{"compound": "CsUF6", "space_group": "#148", "method": "r²SCAN+U", "mean atomic volume [Å^3/atom]": 19.3, "experiment": "volume = 19.58 Å³/atom (diffraction)"}
{"compound": "Ba2Sr2Zn", "space_group": "I4/mmm", "method": "DFT-r2SCAN", "mean atomic volume [Å^3/atom]": 49.2}
{"compound": "Y4ZnGa3", "space_group": "#44", "method": "DFT-r2SCAN", "mean atomic volume [Å^3/atom]": 23.8}
{"compound": "monocarbonate AFm (Ca4Al2(CO3)(OH)12·5H2O)", "method": "r²SCAN+rVV10", "mean atomic volume [Å^3/atom]": 8.4, "experiment": "volume = 8.84 Å³/atom (diffraction)"}
{"compound": "CdMnPuO6", "space_group": "#163", "method": "r²SCAN+U", "mean atomic volume [Å^3/atom]": 12.6}
{"compound": "SrIr2GeAs", "space_group": "#107", "method": "DFT-r2SCAN", "mean atomic volume [Å^3/atom]": 20.0}
{"compound": "HfCd2In", "space_group": "P4/mmm", "method": "DFT-r2SCAN", "mean atomic volume [Å^3/atom]": 20.9}
{"compound": "Li2PbSiSe4", "space_group": "Cm", "method": "DFT-r2SCAN", "mean atomic volume [Å^3/atom]": 23.7}